First-principles data

HSE06 hybrid DFT predicts that the Ag-Cu compound AgCu3 in C2/m (under biaxial strain of +2.4% in the (001) plane, other dimensions fixed) has a calculated VBM–CBM gap of 0.00 eV.
DFT (PBEsol) predicts that V8Ge in I4/mmm has a density of states within about 0.2 eV of the Fermi energy of 1.284 states/eV per atom, a GH of 35.32 GPa, an isotropic Young's modulus in the Voigt–Reuss–Hill (VRH) scheme of 99.89 GPa, a C11 of 218.9 GPa, a C12 of 199.3 GPa and a C13 of 158.6 GPa.
DFT (PBEsol) gives zinc-blende ZnPo a cell volume per atom of 31.0 A^3/atom. Measurements on ZnPo (F-43m) find a volume of 31.39 Å³/atom (diffraction).
MACE-MPA-0 (machine-learned potential) predicts that PdTi7Ge4 in P-3m1 has a lowest zone-center optical phonon frequency (negative if imaginary) of -43.13 cm-1.
r2SCAN+D3(BJ) gives C10H6N4O4 in Fmmm (at 1.5 GPa) a unit cell dimension a of 5.669 Å, a lattice parameter b of 8.721 Å, a c of 17.11 Å, a crystal density of 1.933 g/cm3, an average nearest-neighbour interatomic distance of 1.179 Å and a shortest N–neighbor distance in the first coordination shell of 1.055 Å. As measured, C10H6N4O4 (Fmmm) has a = 6.117, b = 8.97, c = 17.25 Å (293 K, diffraction, on the paper's own axes).
r2SCAN meta-GGA predicts that the yttrium cobalt copper sulfide Y4CoCuS2 in Amm2 (-1.5% biaxial strain parallel to (001)) has a longest Cu–X distance (X = first-shell neighbor) of 2.465 Å and a strain along the (001) plane normal of 1.106 %.
MACE-MPA-0 (machine-learned potential) gives Ca2PbBiO6 in R3 (-1.5% biaxial strain in the (10-10) plane) a total energy per atom referenced to zero strain of 3.242 meV/atom and an average in-plane normal stress (+ tensile, − compressive) of -2.338 GPa.
HSE06 hybrid DFT predicts that AlIn2GaP3Sb in Pm (+1.6% biaxial strain in the (001) plane) has a calculated VBM–CBM gap of 1.07 eV.
SCAN+rVV10 gives In2GeCl6 in P-3m1 an average electron effective mass of 0.65 m_e.
LDA+U predicts that cubic perovskite SnPbO3 has an average electron effective mass of 0.22 m_e.
DFT (PBEsol) predicts that the manganese tin germanide MnSnGe in I4mm (AFM ↑↑↓↓) has a density of states within about 0.4 eV of the Fermi energy of 0.763 states/eV per atom, a maximum local spin moment of 2.382 μ_B and an energy relative to the ferromagnetically initialized state of 87.21 meV per Mn atom.
PBEsol+DMFT predicts that the lithium silver chromium oxide LiAgCrO4 in I-4 has a largest screened d-shell local moment in the paramagnetic phase of 0.093 μ_B and a maximum instantaneous local moment of a d shell of 1.687 μ_B.
DFT (PBEsol) gives the calcium iridium oxide Ca3IrO6 in Fm-3m (remark: doubtful) a spectral reflectance at 589 nm of 30.52 %, a n(589 nm) of 2.271, an optical extinction coefficient at a wavelength of 589 nm of 1.541, a n(193 nm) of 2.563 and an optical extinction coefficient at a wavelength of 193 nm of 1.889.
PET-OMat-S (machine-learned potential) predicts that TiSi4C5 in R3m has a cell volume per atom of 11.0 A^3/atom.
vdW-DF-C09 predicts that the platinum tantalum niobium telluride PtTaNbTe6 in Cm (under biaxial strain of +3% in the (001) plane, other dimensions fixed) has a calculated VBM–CBM gap of 0.00 eV.
r2SCAN+D3(BJ) gives C2F3N in P21/c (at 1.5 GPa) a cell volume per atom of 12.7 A^3/atom.
DFT (PBEsol) predicts that L10 PtCo in P4/mmm (-2.25% biaxial strain parallel to (001)) has a net magnetic moment μ of 1.08 μB per atom. In experiments on unstrained PtCo (P4/mmm), the net moment is 1.2 μB/atom.
PET-MAD-S 1.6 (machine-learned potential) gives the Zr-Au-In compound Zr3Au2In in P4/mmm (ε_[001] = +2%, uniaxial) a total energy per atom referenced to zero strain of 1.394 meV/atom and a uniaxial normal stress (compression negative) of 1.035 GPa.
HSE06 hybrid DFT gives the yttrium manganese palladium arsenide Y2MnPd4As3 in P-4m2 a density of states within about 0.2 eV of the Fermi energy of 0.307 states/eV per atom, a spin polarization ratio near the Fermi energy of 7.21 % and a maximum local spin moment of 4.397 μ_B.
r2SCAN meta-GGA predicts that the Zr-Fe-Rh compound Zr2FeRh in P4/mmm has a cell volume per atom of 17.0 A^3/atom.
PET-MAD-S 1.6+D3(BJ) (machine-learned potential) gives Ca3AsBrCl2 in P4/mmm an enthalpy of formation of -2.31 eV/atom.
r2SCAN meta-GGA predicts that MnCuZn6 in Fm-3m (remark: not the ground state) has a density of states within about 0.2 eV of the Fermi energy of 0.381 states/eV per atom, a spin polarization ratio near the Fermi energy of -38.09 % and a maximum local spin moment of 3.369 μ_B.
r2SCAN meta-GGA gives In6N5As in P31m (ε_[11-20] = -0.8%, uniaxial) an average lateral strain of 0.252 %.
DFT (PBEsol) gives Sn3MgS2Se2 in R-3m an enthalpy of formation of -0.65 eV/atom.
PET-OMat-S (machine-learned potential) predicts that the manganese aluminum boride MnAlB in C2/m (+2.4% biaxial strain parallel to (001)) has a cell volume per atom of 10.8 A^3/atom.
TASK gives AlZn2NS2 in Cmc21 a reciprocal of the direction-averaged inverse hole effective mass of 0.659 m_e.
PET-MAD-S 1.6 (machine-learned potential) predicts that high-pressure clinoenstatite (MgSiO3) in C2/c (-1% biaxial strain parallel to (100)) has a total energy per atom referenced to zero strain of 1.724 meV/atom and an average in-plane normal stress (+ tensile, − compressive) of -2.799 GPa.
DFT-LDA predicts that ZnHg3STe3 in R3m has a cell volume per atom of 28.9 A^3/atom.
PBEsol+DMFT predicts that SnNi2La2SiP2 in P4mm has a largest screened d-shell local moment in the paramagnetic phase of 0.085 μ_B, a maximum instantaneous local moment of a d shell of 0.981 μ_B and a quasiparticle mass renormalization of 1.181.
MS-B86bl gives the hafnium platinum oxide HfPtO4 in Cmmm an average electron effective mass of 0.38 m_e.
SOGGA11-X predicts that Si5Ge6C in P3m1 (uniaxial [0001] strain of +1.5%, laterally clamped) (remark: doubtful) has a calculated VBM–CBM gap of 0.93 eV.
DFT (PBEsol) gives CuBaPS4 in I-4 an enthalpy of formation of -0.85 eV/atom.